Calculated properties

Compound, Space group, Case, experiment, Theory, Mean atomic volume [A^3/atom]
In2BiSbS4, "C2/m, no. 12", -, -, DFT (PBEsol), 24.2
RuCoAl2, P4/mmm, -, -, DFT-LDA, 12.1
Os, P63/mmc, +2.25% biaxial strain in the (0001) plane, unstrained Os (P63/mmc): volume = 13.98 Å³/atom (diffraction), DFT (PBEsol), 14.4
KAlSiO4, P31c, -, volume = 14.32 Å³/atom (diffraction), MACE-MPA-0 (machine-learned potential), 15.0
Pb2ZrTiO6, "P4mm, no. 99", -, -, DFT (PBEsol), 13.4
MgSn3Cd2O6, "P4mm, no. 99", at a pressure of 3 GPa, -, SevenNet-l3i5+D3(BJ) (machine-learned potential), 14.6
SnGe, "P3m1, no. 156", -, -, GFN1-xTB (tight binding), 28.6
NiCu5, C2/m, -2.25% biaxial strain in the (001) plane, -, PET-OMat-S (machine-learned potential), 11.2